First-principles data

DFT-r2SCAN run on orthorhombic lanthanum copper oxide finished: volume = 14 Å^3/atom [expt.: volume = 13.63 Å³/atom (diffraction)]
DFT-r2SCAN run on Ba2Ga2Al2Se5S3 (P1) finished: computed band gap E_g = 2.6 eV
DFT-PBEsol run on La5P4Sb (C2/m), (100) surface, 18.6 Å film finished: mean density of states in a window of roughly ±0.2 eV centred on E_F = 0.248 states/eV per atom
r2SCAN+SOC run on hexagonal dilithium peroxide, As_O, 25% As (remark: doubtful) finished: total spin moment per cell = 0.040 Bohr magnetons, maximum local spin moment = 0.016 Bohr magnetons
DFT (LDA) run on Y3GeTe2 (P-3m1), (11-20) surface, 8.5 Å film (remark: doubtful: it includes the strain energy of another functional's geometry) finished: surface energy per unit area = 1.2 J/m²
DFT-HSE06 run on La2CuSi2 (C2/m), (010) surface, 4.2 Å film (remark: doubtful: it includes the strain energy of another functional's geometry) finished: surface energy per unit area = 1.1 J/m²
DFT (LDA) run on TiNi2Ga (P4/mmm), (110) surface, 4.3 Å film finished: work function φ = 4.3 eV
DFT-HSE06 run on YPt2Cu2 (I4/mmm), (100) surface, 3.7 Å film (remark: doubtful: it includes the strain energy of another functional's geometry) finished: surface energy per unit area = 1.4 J/m²
DFT-HSE06 run on MgPdCuO4 (Imma), neutral Mg-on-Pd antisite, 28-atom cell, from the pure elements (remark: doubtful: it includes the strain energy of another functional's geometry) finished: defect formation energy = -2.3 eV
DFT-r2SCAN run on Sr2AuZn3 (Fmmm), Cd_Zn (site 2 of 2), 1 in 18 finished: mean density of states in a window of roughly ±0.4 eV centred on E_F = 0.592 states/eV per atom
DFT-r2SCAN run on Cu2CdAlTe4 (Fmm2) finished: mean density of states in a window of roughly ±0.4 eV centred on E_F = 0.503 states/eV per atom
HISS run on MgCoZn12 (C2/m), (100) surface, 10.4 Å film (remark: doubtful: it includes the strain energy of another functional's geometry) finished: surface energy per unit area = 1.2 J/m²
DFT-PBEsol run on Rh6NiAl5 (Cmmm), (010) surface, 18.8 Å film finished: surface energy per unit area = 2.3 J/m²
DFT-PBEsol run on VMo (P4/nmm) finished: formation energy per atom = -0.1 eV atom⁻¹
PBEsol+SOC run on Pt3Ni2Au (P4/mmm), (110) surface, 3.9 Å film finished: surface energy per unit area = 2.2 J/m²
DFT-HSE06 run on GdPdIn (P31m), neutral In vacancy, 27-atom cell, from the pure elements (remark: doubtful: it includes the strain energy of another functional's geometry) finished: defect formation energy = 2.0 eV
DFT-PBEsol run on YIrBi (P-62m), (10-10) surface, 13.1 Å film finished: work function φ = 3.3 eV
DFT-HSE06 run on Sc3Cu4Si2 (P-62m) finished: mean density of states in a window of roughly ±0.2 eV centred on E_F = 0.374 states/eV per atom
MACE-MPA-0 (machine-learned potential) run on In6GaTe6Se (Cm), neutral V_Te (site 4 of 6), 42-atom cell, from the pure elements finished: defect formation energy = 1.1 eV
PET-OMat-S (machine-learned potential) run on NiAg2Cu4 (I4mm), neutral V_Ni, 35-atom cell, from the pure elements finished: defect formation energy = 0.6 eV
DFT-PBEsol run on SrCuBiSe3 (P-1), neutral V_Se (5-fold site), 36-atom cell, from the pure elements finished: defect formation energy = 2.1 eV
DFT-r2SCAN run on RuCoCu2Al6 (P3m1), (11-20) surface, 4.1 Å film finished: computed band gap E_g = 0.0 eV
PBEsol+D3(BJ) run on Cs2SrCdAs2 (P-4m2), Ge_As, 1 in 16 finished: total spin moment per cell = 1 Bohr magnetons, maximum local spin moment = 0.649 Bohr magnetons
PBEsol+D3(BJ) run on zinc metagermanate (Pnma), P_Zn, 1 in 8 (remark: doubtful: it includes the strain energy of another functional's geometry) finished: energy of substitution = 3.0 eV